rhombohedral Cs2Zn3ZrF12 (R-3m, rhombohedral)
functional: r²SCAN
formation energy: -3.12 eV/atom

WMo2N3 (P-3m1)
functional: PET-MAD-S 1.6 (machine-learned potential)
formation energy: -0.45 eV/atom

trigonal HfMoN2 (P-3m1, trigonal)
functional: GGA-PBEsol
formation energy: -1.01 eV/atom

tetragonal Hf2TiSiO8 (I-4m2, tetragonal)
functional: GGA-PBE
remark: doubtful: it includes the strain energy of another functional's geometry
formation energy: -3.20 eV/atom

monoclinic FePtNi2 (P2/m, monoclinic)
functional: GGA-PBEsol
formation energy: -0.12 eV/atom

hexagonal AlB2Sb3 (P-6m2, hexagonal)
functional: PBE+D3(BJ)
formation energy: 0.55 eV/atom

orthorhombic PdNiGe2 (Pmc2_1, orthorhombic)
functional: GGA-PBE
formation energy: -0.37 eV/atom

trigonal Ti3Nb3Al2C4 (P3m1, trigonal)
functional: GGA-PBE
remark: doubtful: it includes the strain energy of another functional's geometry
formation energy: -0.73 eV/atom

ScIn2AlO6 (R3)
functional: GGA-PBE
formation energy: -2.39 eV/atom

FeB-type hafnium monosilicide
functional: SevenNet-l3i5 (machine-learned potential)
formation energy: -0.83 eV/atom
experiment: formation enthalpy -142 kJ/mol (298 K)

θ-tantalum mononitride (P-6m2, hexagonal)
functional: BLYP
remark: doubtful: it includes the strain energy of another functional's geometry
formation energy: -1.02 eV/atom
experiment: TaN (B35 type, P6/mmm): formation enthalpy -59 kcal/mol (298 K)

NbSi2C3 (P3m1)
functional: r²SCAN
formation energy: -0.08 eV/atom

cubic LuNiP (F-43m, cubic)
functional: PET-OMat-S+D3(BJ) (machine-learned potential)
formation energy: -1.04 eV/atom

hexagonal gallium(II) telluride (P6_3/mmc, hexagonal)
functional: DFT-LDA
formation energy: -0.15 eV/atom
experiment: GaTe (C2/m): formation enthalpy -78.8 kJ/mol, or -0.40835 eV/atom (298 K, calorimetry)

hexagonal gallium(III) nitride (P6_3/mmc, hexagonal)
functional: PBE+D3
formation energy: 0.02 eV/atom
experiment: GaN (P63mc): formation enthalpy -0.81 eV/atom (298 K, thermochemical tables)

tetragonal perovskite RbTaO3 (P4mm)
functional: GGA-PBE
formation energy: -2.58 eV/atom